Calculated properties

When CdN₆ [C2, monoclinic] (+2.4% uniaxial strain along [100]) is calculated with DD-r²SCANH, the theoretical band gap is 4.87 eV.
We ran r2SCAN on Mg₄CoNiO₆ [C2/m, monoclinic] and found that its theoretical band gap is 1.38 eV.
We ran M06-2X on Sc2GaN3 [P21/m] (on the lattice of Sc2InN3) and found that its theoretical band gap is 4.74 eV.
When BiTlF₆ [R3̄, rhombohedral] (+2.4% biaxial strain in the (10-10) plane) is calculated with HSE06, the theoretical band gap is 3.50 eV.
When Ca₃Ga₂Sb₄ [C2/c, monoclinic] is calculated with r²SCAN0 (remark: doubtful), the theoretical band gap is 1.13 eV.
We ran HSE06 on TiGaN₂ [R3m, rhombohedral] and found that its theoretical band gap is 0.00 eV.
We ran LMBJ on B3 MgTe (-3% biaxial strain in the (111) plane, other dimensions held) and found that its theoretical band gap is 3.44 eV. As measured, unstrained MgTe (F-43m) has a band gap of 3.5 eV (quoted in the Experimental column of Table 1).
We ran WC on Sr₄SnSe₅ [R3̄m, rhombohedral] and found that its theoretical band gap is 1.43 eV.
When CsRb₂InBr₃Cl [Pm, monoclinic] (+0.8% biaxial strain in the (001) plane) is calculated with sX-LDA, the theoretical band gap is 3.61 eV.
When Ca3BrCl5 [Amm2] is calculated with MS2, the theoretical band gap is 5.35 eV.
We ran HISS on LiC₂O₂ [C2/m, monoclinic] (+1% biaxial strain in the (010) plane) and found that its theoretical band gap is 4.20 eV.
We ran r2SCAN on TaPd5 [C2/m] and found that its theoretical band gap is 0.00 eV.
When Li₃In [Fm3̄m, cubic] (at 3 GPa) is calculated with HSE06, the theoretical band gap is 0.00 eV.
When Sr₂Ca₂Mg₂AsP₃ [Cm, monoclinic] (+0.75% shear strain between [001] and [010]) is calculated with DD-r²SCANH, the theoretical band gap is 2.11 eV.
We ran HLE17 on GaS [C2/m, monoclinic] and found that its theoretical band gap is 2.50 eV. As measured, GaS (P63/mmc) has a band gap of 2.5 eV.
We ran AM05 on BeHg₃Te₄ [P3m1, trigonal] and found that its theoretical band gap is 0.00 eV.